Computed values

Zn4SSe2Te (I-42m), -3% uniaxial strain along [001]
functional: DFT-r2SCAN
a-axis lattice constant: 5.776 Å
c-axis length: 11.05 Å
density: 5.217 g/cm^3
average nearest-neighbour interatomic distance: 2.406 Å
smallest first-neighbour distance of tellurium: 2.608 Å
maximum first-shell Te–neighbour separation r<sub>max</sub>: 2.608 Å

trigonal MgHgZnSe<sub>3</sub> (P3m1, No. 156), (11-20) plane strained biaxially by -3%, remaining dimensions unchanged
functional: Hartree-Fock
calculated lowest direct band-gap energy E<sub>dir</sub>: 7.174 eV

SrMg2Si2 (I4/mmm)
functional: WC
remark: doubtful: it includes the strain energy of another functional's geometry
formation energy per atom: -0.37 eV/atom

rhombohedral CuSiSbS (R3m, No. 160)
functional: DFT-PBEsol
calculated lowest direct band-gap energy E<sub>dir</sub>: 0.896 eV

orthorhombic PdNi<sub>2</sub>AgSn<sub>2</sub> (Cmmm, No. 65)
functional: BEEF-vdW
min. optical phonon freq. at Γ (imag. as negative): 24.33 cm⁻¹

orthorhombic ordered Mg<sub>0.4</sub>Zn<sub>0.6</sub>O (Imm2, No. 44)
functional: DFT-r2SCAN
mean atomic volume: 11.8 Å³/atom

tetragonal GdIr<sub>2</sub>Ga<sub>2</sub> (I4/mmm, No. 139)
functional: DFT-PBEsol
remark: without LO-TO splitting
highest Γ-point phonon frequency: 269 cm⁻¹

CdZn4Te5 (R3m)
functional: DFT-PBEsol
mean atomic volume: 29.1 Å³/atom

monoclinic Y<sub>6</sub>Ge<sub>3</sub>Se<sub>2</sub>S (C2/m, No. 12), (001) plane strained biaxially by +1.5%, remaining dimensions unchanged
functional: DFT-PBEsol
mean density of states in a window of roughly ±0.4 eV centred on E<sub>F</sub>: 0.284 states/eV per atom
E<sub>strain</sub>: 5.402 meV/atom
⟨σ<sub>∥</sub>⟩ (tension positive): 2.395 GPa

tetragonal HfTi<sub>4</sub>ZrN<sub>6</sub> (P4/mmm, No. 123)
functional: PET-OMAD-S (machine-learned potential)
C<sub>44</sub>: 111.7 GPa
isotropic Poisson ratio (VRH): 0.249
longitudinal acoustic velocity (polycrystalline average): 7.785 km s⁻¹
polycrystalline transverse sound velocity: 4.497 km s⁻¹
θ<sub>D</sub>^el: 685.7 K

HgZnS2 (P3m1)
functional: PET-OMAD-S (machine-learned potential)
remark: without LO-TO splitting
highest Γ-point phonon frequency: 330 cm⁻¹

alpha-rubidium azide (I4/mcm, No. 140)
functional: vdW-DF-cx
formation energy per atom: -0.42 eV/atom
measured: formation enthalpy -0.29 kJ/mol

trigonal Cd<sub>4</sub>Mg<sub>2</sub>STe<sub>5</sub> (P3m1, No. 156)
functional: PBEsol+SOC
remark: doubtful: it includes the strain energy of another functional's geometry
formation energy per atom: -0.56 eV/atom

tetragonal strontium orthoplumbate (Sr<sub>2</sub>PbO<sub>4</sub>) (I4/mmm, No. 139)
functional: DFT-HSE06
mean atomic volume: 16.1 Å³/atom
measured: Sr2PbO4 (Pbam): volume 15.47 Å³/atom (diffraction)

PdNi2Al (P4/mmm)
functional: DFT-PBEsol
formation energy per atom: -0.48 eV/atom

rhombohedral ordered Mg<sub>0.4</sub>Zn<sub>0.6</sub>S<sub>0.2</sub>Te<sub>0.8</sub> (R3m, No. 160)
functional: HSEsol
calculated lowest direct band-gap energy E<sub>dir</sub>: 1.495 eV

trigonal Co<sub>2</sub>AlSi<sub>2</sub> (P-3m1, No. 164), +2% biaxial strain parallel to (0001)
functional: PET-OMat-S (machine-learned potential)
mean atomic volume: 12.8 Å³/atom

L10 PtMn, -1.6% [001] uniaxial strain
functional: DFT-r2SCAN
remark: doubtful: the run may have ended in a false, metastable or unconverged electronic or spin state
mean density of states in a window of roughly ±0.4 eV centred on E<sub>F</sub>: 0.325 states/eV per atom
ω<sub>max</sub>(Γ) of the simulation cell: 220.2 cm⁻¹
maximum local spin moment: 4.109 Bohr magnetons
measured: unstrained PtMn (tetragonal, P4/mmm): ordered moment 4.3 μB (for Mn, 290 K)

cubic LiZrIrPb (F-43m, No. 216)
functional: mTASK
direction-averaged hole mass m<sub>h</sub> (harmonic mean): 0.570 mₑ

TaNbC (Fmmm)
functional: DFT-HSE06
formation energy per atom: -0.23 eV/atom

trigonal Sb<sub>5</sub>AsP<sub>6</sub> (P31m, No. 157)
functional: rVV10
B<sub>0</sub>: 25 GPa

tetragonal CaRhNiPb<sub>2</sub> (I-4m2, No. 119)
functional: SevenNet-l3i5 (machine-learned potential)
remark: doubtful: it relaxed to a cell whose proportions differ from the given one's by over 8%
min. optical phonon freq. at Γ (imag. as negative): -37.44 cm⁻¹

rhombohedral AcTlSe<sub>2</sub> (R-3m, No. 166)
functional: PBE0-1/3
calculated lowest direct band-gap energy E<sub>dir</sub>: 3.543 eV

Ge2Si5C (Amm2)
functional: DFT-HSE06
formation energy per atom: 0.30 eV/atom